Q: What does DFT (PBE) give for CaMgGe [#62]?
A: The density is 3.22 g/cm³, the energy above competing phases is -128 meV/atom, the cohesive energy is 2.95 eV/atom and the states at Fermi level is 0.04 per eV per atom.

Task: estimate the DFT (r2SCAN) result for LaFe5As3 [#11].
Answer: net magnetic moment 1.57 μB per atom

Q: What does DFT (PBE) give for Sr2FeH6 [#225]?
A: The density is 3.82 g/cm³ and the cohesive energy is 2.93 eV/atom.

Q: What does a study of an altermagnet's splitting in HSE06 (with r²SCAN's k-mesh correction) give for RbCo2F7 [#141] (remark: from a coarse k-mesh)?
A: The mean altermagnetic splitting in HSE06 is 0.050 eV.

Task: estimate the r²SCAN+U result for CaCrO3 [Pnma].
Answer: volume 10.5 Å³ per atom

Task: estimate the hybrid DFT (HSE06) result for Na8La2O4(O2)3 [R3m].
Answer: calculated band gap 4.08 eV

Q: What does hybrid DFT (HSE06) give for LiCrSe2 [#164]?
A: The calculated least direct gap is 2.06 eV.

Task: estimate the DD-r²SCANH with spin-orbit coupling result for LaRhO3 [Pnma].
Answer: excess of the least direct gap over the band gap by DD-r2SCANH 0.00 eV

Task: estimate the the learned potential PET-MAD, at its own relaxed structure and not DFT's result for K2CuSi2O6 [I-42m].
Answer: volume in a learned potential, at its own relaxed structure 14.00 Å³ per atom, formation energy in a learned potential, at its own relaxed structures -2.336 eV per atom and energy above rivals in a learned potential, at its own relaxed structures 45 meV per atom

Task: estimate the DFT (r2SCAN) result for MnCoSb [#131].
Answer: net magnetic moment 1.57 μB per atom
In the lab, MnCoSb (Fm-3m) shows a saturation moment per atom of 1.333 μB (magnetization).

Q: What does r²SCAN, from the Fermi surface give for LiNi2O4 [Fd-3m]?
A: The mean plasma frequency is 1.97 eV.

Task: estimate the DFT (r2SCAN) result for Ti2CS MAX phase.
Answer: density 4.66 g/cm³, energy above competing phases -55 meV/atom, cohesive energy 6.41 eV/atom and states at Fermi level 0.24 per eV per atom
Experiment gives it a density of 4.6 g/cm³ (211 MAX phase).

Q: What does PBEsol+DMFT at 600 K with J = 0.65 eV and a fixed double counting give for CrFeNi2 [P4/mmm] (j: 0.65, double counting: fixed, kelvin: 600)?
A: The magnetic ions' share of the states at the poorer edge of the gap by DMFT, taken as 0 if there is no gap or a wide band sets it is 0.0 %.

Q: What does DFT (r2SCAN) give for inverse Heusler Fe2CoGe?
A: The formation energy is -0.09 eV per atom.

Task: estimate the hybrid DFT (HSE06) result for Bi2O3 [#114].
Answer: calculated least direct gap 2.56 eV
In experiments on it, the band gap is 2.58 eV (β, tetragonal).

Task: estimate the DFT (r2SCAN) result for KAg2Bi [#65].
Answer: density 5.47 g/cm³, cohesive energy 2.17 eV/atom and states at Fermi level 0.33 per eV per atom